Computed values

Crystal; Space group; System; Theory; Result; experimental value
sodium magnesium germanide NaMgGe; P4/nmm, no. 129; -; DFT-PBEsol; "crystal density 2.844 g/cc; average nearest-neighbor distance 2.892 angstrom; length of lattice vector a 4.249 angstrom; c 7.756 angstrom; average distance from the Mg site to its 8 nearest neighbors 2.896 angstrom"; -
intermetallic RhRu5; P-6m2, no. 187; -; DFT-PBEsol; "crystal density 12.60 g/cc; average nearest-neighbor distance 2.619 angstrom; length of lattice vector a 2.693 angstrom; c 12.76 angstrom; average distance from the Rh site to its 12 nearest neighbors 2.679 angstrom"; -
ZrOs; Pm-3m; -; DFT-PBEsol; "crystal density 13.65 g/cc; average nearest-neighbor distance 2.812 angstrom; length of lattice vector a 3.247 angstrom; average distance from the Os site to its 8 nearest neighbors 2.812 angstrom"; a = 3.263 Å (diffraction)
Ca3PCl3 perovskite; -; -3% isotropic strain within the (001) plane; DFT-PBEsol; "crystal density 2.533 g/cc; average nearest-neighbor distance 2.728 angstrom; d_min(P–first shell) 2.728 angstrom; largest P–ligand distance in the first coordination shell 2.835 angstrom; strain component in the direction normal to (001) 0.803 %"; -
intermetallic TiTa3; Cmmm, no. 65; -; DFT-PBEsol; "crystal density 14.11 g/cc; average nearest-neighbor distance 2.817 angstrom; length of lattice vector a 3.279 angstrom; b-axis length 4.595 angstrom; c 9.231 angstrom; average distance from the Ta site to its 8 nearest neighbors 2.829 angstrom"; -
tungsten platinum silicide WPtSi; F-43m, no. 216; -; DFT-PBEsol; "crystal density 13.31 g/cc; average nearest-neighbor distance 2.545 angstrom; length of lattice vector a 5.878 angstrom; average distance from the Pt site to its 8 nearest neighbors 2.545 angstrom"; -
intermetallic RuRhAl2; P4/mmm, no. 123; superlattice with 1/1 periodicity; DFT-PBEsol; "crystal density 8.153 g/cc; average nearest-neighbor distance 2.565 angstrom; length of lattice vector a 2.973 angstrom; c 5.942 angstrom; mean Ru–neighbor distance (8 nearest neighbors) 2.555 angstrom; mean Rh–neighbor distance (8 nearest neighbors) 2.594 angstrom"; -
LiNiBC; P4/nmm, no. 129; -; DFT-PBEsol; "crystal density 3.424 g/cc; average nearest-neighbor distance 1.757 angstrom; length of lattice vector a 3.383 angstrom; average distance from the Li site to its 5 nearest neighbors 2.355 angstrom"; -
K; Im-3m, no. 229; -2% uniaxial deformation along [110]; DFT-PBEsol; "crystal density 0.910 g/cc; average nearest-neighbor distance 4.512 angstrom; d_min(K–first shell) 4.512 angstrom; largest K–ligand distance in the first coordination shell 4.557 angstrom; ⟨ε⊥⟩ 1.398 %"; unstrained K (cubic, Im-3m): density = 862 kg/m³ (298 K)
TiRuAgGa; I-4m2; -; DFT-PBEsol; "crystal density 9.190 g/cc; average nearest-neighbor distance 2.656 angstrom; length of lattice vector a 3.757 angstrom; c 8.362 angstrom; average distance from the Ga site to its 12 nearest neighbors 2.759 angstrom"; -
NbC; P63/mmc; -; DFT-PBEsol; "crystal density 7.928 g/cc; average nearest-neighbor distance 2.224 angstrom; length of lattice vector a 3.094 angstrom; c 5.301 angstrom; average distance from the C site to its 6 nearest neighbors 2.224 angstrom"; NbC (fcc, Fm-3m): density = 7.8 g/cm³ (pyrolytic deposit)
CsCl-type LiAg; Pm-3m, no. 221; +2% isotropic strain within the (110) plane; DFT-PBEsol; "crystal density 6.239 g/cc; average nearest-neighbor distance 2.673 angstrom; d_min(Li–first shell) 2.673 angstrom; largest Li–ligand distance in the first coordination shell 2.743 angstrom; strain component in the direction normal to (110) -1.920 %"; unstrained LiAg (CsCl type, Pm-3m): density = 5.99 g/cm³